Simulation summary

With r²SCAN, we obtain for alpha-tin(II) sulfide (-2.25% biaxial strain in the (001) plane) a mean atomic volume of 25.2 Å³/atom. As measured, unstrained SnS (Pnma) has a volume of 24.19 Å³/atom (diffraction).
Calculations on Cu3 Hf1 (Pm-3m) with SevenNet-0 (machine-learned potential) yield a mean atomic volume of 14.6 Å³/atom.
With TM, we obtain for Al2 As1 Sb1 (P4/mmm) a mean atomic volume of 20.4 Å³/atom.
Calculations on Li2AgCl3 (Immm) with BEEF-vdW yield a mean atomic volume of 20.2 Å³/atom.
Calculations on Li1 Se1 (P-1) with HSE yield a mean atomic volume of 21.1 Å³/atom.
With r²SCAN, we obtain for Ag2 Ga1 Sc1 Se4 (I-4) a mean atomic volume of 26.3 Å³/atom.
With DFT-LDA, we obtain for Ag1 La1 Mg1 P2 (P3m1) a mean atomic volume of 20.8 Å³/atom.
Calculations on scheelite-type barium tungsten oxide (I4_1/a) with PBE0+SOC yield a mean atomic volume of 16.9 Å³/atom.